K2Be2AsSb (P-6m2)
functional: DFT-PBEsol
elastic stiffness constant C13: 8.27 GPa
elastic stiffness constant C33: 52.92 GPa
elastic stiffness constant C44: 16.80 GPa
Poisson's ratio (Voigt–Reuss–Hill average): 0.205
polycrystalline P-wave velocity: 4.727 km/s
transverse sound velocity vt of the polycrystalline aggregate: 2.880 km/s

GaAl2AsSb2 (Cm)
functional: DFT-PBEsol
calculated direct band gap: 0.854 eV

ordered Na1.5Li1.5As (P3m1)
functional: RPBE
me*: 0.10 m_e

CdHg4Se5 (I-4m2)
functional: DFT-PBE
crystal density: 7.097 g/cc
mean NN distance: 2.707 Å
cell length a: 4.438 Å
lattice parameter c: 31.11 Å
average Hg-site bond length (4 nearest neighbors): 2.715 Å

t-ZrO2, +1% [001] uniaxial strain, lateral dimensions fixed
functional: rigid-ion Morse (force field)
remark: doubtful
strain energy: 2.209 meV/atom
uniaxial stress σ (positive in tension): 6.473 GPa

ordered Cd0.5Zn0.5Se (P3m1), [0001] axis strained uniaxially by +0.5%
functional: DFT-PBEsol
me*: 0.07 m_e

TiSiN2O (Cc), +2.4% (001) biaxial strain, out-of-plane dimension fixed
functional: MACE-MPA-0+D3(BJ) (machine-learned potential)
remark: doubtful: it relaxed to a cell whose proportions differ from the given one's by over 8%
lowest optical-branch frequency at the BZ center (negative for an imaginary mode): 135.5 cm^-1

PtPI, two-dimensional (2D) nanosheet, biaxial strain ε∥ = +2%
functional: DFT (r2SCAN)
remark: doubtful
E_vac − E_CBM: 4.0 eV

AlIn3PAs3 (Pm)
functional: HSE06+D3(BJ)
calculated direct band gap: 0.985 eV

Ti2Sn2S5Te3 (Pm), -1.2% biaxial strain parallel to (001)
functional: PBE+D3(BJ)
calculated E_gap: 0.0 eV

Ti4Ge3C (Pm)
functional: DFT-PBE
mean atomic volume: 17 Å3/atom

ordered Hf0.5Zr0.5S2, two-dimensional (2D) nanosheet
functional: DFT (LDA)
remark: doubtful
me*: 0.43 m_e

2H-SiC
functional: DFT (r2SCAN)
lowest optical-branch frequency at the BZ center (negative for an imaginary mode): 271.4 cm^-1

InAl2As3 (P3m1), -2% biaxial strain parallel to (0001)
functional: PBEsol0
calculated direct band gap: 2.198 eV

CuInTe2 (C2/m), -1% biaxial strain parallel to (100)
functional: PBE+D4
mean atomic volume: 24 Å3/atom
experimental value: unstrained CuInTe2 (I-42d): volume = 29.33 Å³/atom (diffraction)

Ca3Zn4As4 (Immm)
functional: MACE-MPA-0 (machine-learned potential)
ΔEf: -0.6 eV/atom

GeBiSbTe4 (I-4m2), external pressure of 2 GPa
functional: PET-OMat-S (machine-learned potential)
mean atomic volume: 32 Å3/atom

CdBiSbTe4, sheet, on the lattice of MnBiSbTe4
functional: DFT-PBE
IP: 4.7 eV

WMoS3Se (P3m1), -4.5% [0001] uniaxial strain, lateral dimensions fixed
functional: LDA+SOC
calculated direct band gap: 0.923 eV

Mg2AsI (R3m), -3% biaxial strain in the (0001) plane
functional: HSE06@PBE
calculated E_gap: 1.5 eV

YTaO4 (P21)
functional: mBJ
remark: doubtful
harmonic average of the effective mass of holes over crystal directions: 2.086 m_e

Ni3Cu3In2 (Pmm2)
functional: DFT (r2SCAN)
ΔEf: 0.0 eV/atom

RuNiSi2 (P2_1), -3.6% biaxial strain parallel to (001)
functional: DFT-PBEsol
mean atomic volume: 12 Å3/atom

AuAlTeSe (P4/nmm), -0.5% biaxial strain parallel to (001)
functional: rev-vdW-DF2
mean atomic volume: 23 Å3/atom

Sr3As4 (Fdd2)
functional: DFT-PBEsol
ΔEf: -1.0 eV/atom

ordered AlP0.25As0.75 (Amm2)
functional: DFT-PBEsol
calculated E_gap: 1.2 eV

WAl3N4 (P2/m)
functional: PET-OMat-S (machine-learned potential)
bulk modulus K: 254 GPa

cobalt blue (CoAl2O4), +3.6% biaxial strain parallel to (001)
functional: rigid-ion Morse (force field)
strain energy: 14.40 meV/atom
half-trace of the in-plane stress tensor (compression negative): 6.540 GPa

Li4PbSe2I2 (P4/mmm)
functional: DFT-PBEsol
remark: doubtful
one-third of the trace of the high-frequency dielectric tensor: 6.139
directionally averaged long-wavelength refractive index: 2.478

ordered Sn0.5Ge0.25Si0.25 (R3m)
functional: GFN1-xTB (tight binding)
remark: without LO-TO splitting
maximum zone-center phonon frequency (no LO-TO splitting): 389 cm^-1

La3Rh2 (R-3)
functional: DFT (r2SCAN)
D(E) averaged from about 0.4 eV below to about 0.4 eV above EF: 0.785 states/eV per atom

B2 NbRu (Pm-3m)
functional: SevenNet-0 (machine-learned potential)
mean atomic volume: 16 Å3/atom
experimental value: volume = 16.14 Å³/atom (diffraction)